Task: estimate the r²SCAN result for LaY4N5 in R-3m.
Answer: ion-clamped dielectric constant (r²SCAN) 10.47

Task: estimate the r²SCAN result for chalcopyrite silver thiogallate.
Answer: ion-clamped dielectric constant (r²SCAN) 6.21
In experiments on AgGaS2 (I-42d), the electronic permittivity is 5.7 (optical reflectivity).

Q: What does r²SCAN give for Cl3Li4NbS2 in R3m?
A: The ion-clamped dielectric constant (r²SCAN) is 6.45.

Task: estimate the r²SCAN result for bismuth trifluoride in R-3.
Answer: ion-clamped dielectric constant (r²SCAN) 2.25

Q: What does r²SCAN give for GaInS4Zn in R3m?
A: The ion-clamped dielectric constant (r²SCAN) is 7.03.

Q: What does r²SCAN give for Lu4O11Ta2 in Cm?
A: The ion-clamped dielectric constant (r²SCAN) is 4.47.

Q: What does r²SCAN give for alpha-dicalcium silicate in P-3m1?
A: The ion-clamped dielectric constant (r²SCAN) is 3.11.

Q: What does r²SCAN give for barium tetrafluoroborate in C2/m?
A: The ion-clamped dielectric constant (r²SCAN) is 2.01.

Q: What does r²SCAN give for K2TlScF6 in F-43m?
A: The ion-clamped dielectric constant (r²SCAN) is 2.33.

Q: What does r²SCAN give for Li2MgSiO4 in Pmn21?
A: The ion-clamped dielectric constant (r²SCAN) is 2.60.

Task: estimate the r²SCAN result for Ba2BiLaO6 in Fm-3m.
Answer: ion-clamped dielectric constant (r²SCAN) 4.39

Task: estimate the r²SCAN result for KAlF4 in P4/mmm.
Answer: ion-clamped dielectric constant (r²SCAN) 1.91